{"compound": "SrAgIn", "space_group": "Imm2", "method": "r²SCAN", "unit cell dimension a [Å]": 4.972, "cell length b [Å]": 7.997, "c-axis lattice parameter [Å]": 8.315, "crystal density [g/cc]": 6.234, "nearest-neighbor distance averaged over all atoms [Å]": 3.044, "average distance between Ag and its 10 nearest neighbours [Å]": 3.282, "experiment": "a = 4.959, b = 7.947, c = 8.519 Å (X-ray diffraction, on the paper's own axes)"}
{"compound": "MnFe2Si", "space_group": "Fm-3m", "system": "+2.4% shear strain between [110] and [001]", "method": "HSE", "remark": "doubtful: the cells may be in different spin or electronic states, so their differences needn't come from the stated change; without LO-TO splitting", "highest phonon wavenumber at q = 0 (without LO–TO splitting) [cm⁻¹]": 318}
{"compound": "GeSi7C8", "space_group": "F-43m", "method": "GFN1-xTB (tight binding)", "compression modulus [GPa]": 200}
{"compound": "γ-CuI", "space_group": "F-43m", "system": "at 0.5 GPa", "method": "HSE", "computed VBM–CBM gap [eV]": 2.76, "experiment": "CuI (sphalerite, F-43m) at ambient pressure: band gap = 2.95 eV (298 K, direct)"}